DFT results

Task: estimate the r2SCAN meta-GGA result for Ni3ZnS4 [P-43m].
Answer: ΔH_f -0.32 eV per atom

Q: What does GFN1-xTB (tight binding) give for Al2GaInP2SbAs [Cm] (-1% isotropic strain within the (010) plane)?
A: The strain energy is 1.685 meV/atom and the ⟨σ_∥⟩ (tension positive) is -1.172 GPa.

Q: What does N12 give for Ni3Pd7 [C2/m]?
A: The N(E) within ~0.2 eV of E_F is 1.658 states/eV per atom, the DOS spin polarization near E_F is -60.22 % and the maximum atom-resolved spin moment is 0.774 μ_B.

Task: estimate the DFT-LDA result for MnNi2As [P4/mmm].
Answer: net magnetization 0.00 μB/atom

Task: estimate the r2SCAN meta-GGA result for Ga2NiCo4Rh [R-3m].
Answer: crystal density 9.362 g/cm^3, mean nearest-neighbour distance 2.448 Å, unit cell dimension a 4.067 Å, c lattice constant 19.94 Å and mean bond length between the Rh site and its 8 nearest neighbours 2.513 Å

Task: estimate the r2SCAN meta-GGA result for Ag4Pd5 [I4/mmm] (remark: doubtful: two programs disagree under PBEsol).
Answer: refractive index n (λ = 193 nm) 0.909

Task: estimate the r2SCAN meta-GGA result for Al9Cr2 [P21/c].
Answer: crystal density 3.448 g/cm^3, mean nearest-neighbour distance 2.545 Å, unit cell dimension a 5.034 Å, lattice constant b 7.383 Å, c lattice constant 8.994 Å and conventional unit-cell parameter β 92.04 deg

Experiment gives KO3Cl (P21/m) a volume of 17.05 Å³/atom (diffraction).
Q: What does DFT (PBEsol) give for monoclinic KO3Cl [P21/m]?
A: The mean atomic volume is 17.3 Å3/atom.

Task: estimate the PET-OMat-S (machine-learned potential) result for HgSn2PbTe4 [Cmmm].
Answer: energy difference ΔE with respect to the P2/m ordered configuration 1.903 meV/atom

In the lab, Cu2ZnSnS4 (I-4) shows a refractive index of 2.817 (at 590.4 nm, 300 K, spectroscopic ellipsometry).
Q: What does r2SCAN meta-GGA give for wurtzstannite copper zinc tin sulphide?
A: The photon energy at which the absorption coefficient reaches 10 μm⁻¹ is 1.878 eV, the spectral reflectance at 589 nm is 26.18 %, the refractive index n (λ = 589 nm) is 2.942, the imaginary refractive index (589 nm) is 0.634, the refractive index n (λ = 193 nm) is 2.428 and the imaginary refractive index (193 nm) is 1.637.

Q: What does r2SCAN meta-GGA give for ZnAu4 [I4/mmm]?
A: The mean atomic volume is 16.8 Å3/atom.

Task: estimate the TM result for Sn2Nb [P6422] (remark: doubtful: it includes the strain energy of another functional's geometry).
Answer: energy difference ΔE with respect to the Fddd phase -30.52 meV/atom

Task: estimate the TM result for Al4NiRhRu2 [P4mm].
Answer: ΔH_f -0.77 eV per atom

Task: estimate the MS-PBEl result for CuAg2BaF8 [I-4].
Answer: N(E) within ~0.4 eV of E_F 0.227 states/eV per atom, DOS spin polarization near E_F 17.20 % and maximum atom-resolved spin moment 0.718 μ_B

Task: estimate the DFT (PBEsol) result for Ni2Pt2CoFe3 [Pmmm] (under uniaxial strain of +0.75% in the [100] direction).
Answer: N(E) within ~0.2 eV of E_F 0.772 states/eV per atom, DOS spin polarization near E_F -40.20 %, maximum atom-resolved spin moment 2.793 μ_B, strain energy 0.365 meV/atom and applied uniaxial stress (σ > 0 for tension) 1.426 GPa

Q: What does DFT (PBEsol) give for Au2LaSi2 [P4/nmm]?
A: The c33 is 180.2 GPa, the c44 is 55.53 GPa, the Poisson's ratio (Voigt–Reuss–Hill average) is 0.335, the polycrystalline longitudinal sound velocity is 4.232 km s⁻¹, the polycrystalline shear wave velocity is 2.108 km s⁻¹ and the elastic Debye temperature θ_D is 262.8 K.